Computed values

InNbC₂ [P6₃mc, No. 186] ((0001)-plane biaxial strain: -4.5%, cell clamped out of plane) was studied in PBE, where its calculated E_gap equals 0.4 eV.

Within EAM (force field), PdAu [R-3m, No. 166] (+1.5% (0001) biaxial strain) is found to have a volume per atom of 16 A^3/atom.

Cu3Au-type NiPt₃ (-2.4% (110) biaxial strain) was studied in PBE+rVV10L, where its average DOS within approximately ±0.4 eV of the Fermi level equals 1.429 states/eV per atom and its largest local magnetic moment (spin contribution) equals 0.821 Bohr magnetons.

Cu [Fm-3m] (+3% biaxial strain in the (110) plane, other dimensions held) was studied in WC, where its calculated E_gap equals 0.0 eV. Experimentally, unstrained Cu (Fm-3m) has a band gap of 0 eV (a metal, no gap).

Within PBE+D3(BJ), ZnSe [P6₃/mmc, No. 194] is found to have a calculated E_gap of 0.0 eV. In the lab, ZnSe (cubic (Td)) shows a band gap of 2.82 eV (single crystal, direct).

Y₃Sc₄N₇ [C2/m, No. 12] (48% unlike-species pairs, C2/m ordering) was studied in PBE, where its formation energy equals -1.8 eV per atom.

Within WC, K₂HgO₂ [I4/mmm, No. 139] (under uniaxial strain of -0.5% in the [110] direction) is found to have a calculated E_gap of 2.2 eV.

Within PBEsol, In₂AgCuCl₈ [P-4, No. 81] is found to have an electron effective mass of 0.46 m_0.

Within optB88-vdW, Zr2S2TeSe [P3m1] is found to have a volume per atom of 26 A^3/atom.

Within PBE, Zn₂STe [P3m1, No. 156] is found to have a lowest zone-centre optic mode frequency (negative when imaginary) of 47.70 cm⁻¹.

A free-standing 2D crystal of CdS was studied in PBEsol (remark: doubtful), where its mean nearest-neighbor separation equals 2.654 Å.

HfTi₃ [Imm2, No. 44] (under uniaxial strain of -2.4% in the [100] direction) was studied in vdW-DF2, where its average DOS within approximately ±0.2 eV of the Fermi level equals 1.151 states/eV per atom, its average electron speed at the Fermi level equals 2.495 10⁵ m/s, its energy relative to the unstrained structure equals 3.808 meV per atom and its stress along the uniaxial loading direction (positive for tension) equals -2.896 GPa.